Calculated properties

| compound | space group | case | method | volume [Å³/atom] | lab value |
|---|---|---|---|---|---|
| Fe3Pt4Ni5 | Pmmm | +1.2% uniaxial strain along [001] | PBEsol | 12.4 | - |
| FePt2Ni | P4/mmm | - | EAM (force field) | 12.7 | - |
| 3R-niobium disulfide | R3m | - | GFN1-xTB (tight binding) | 15.9 | - |
| beta-germanium telluride | - | - | r2SCAN | 26.7 | volume = 27.27 Å³/atom (diffraction) |